First-principles data

cinnabar (HgS) (P3₂21), ε_biax = -0.75% in the (112̄0) plane by r2SCAN+D3(BJ) => V/N 23.9 A^3/atom [measured: unstrained HgS (P3221): volume 23.55 Å³/atom (diffraction)]
Sr₃Bi₂Se₆ (R3̄m) by r2SCAN+D3(BJ) => V/N 29.7 A^3/atom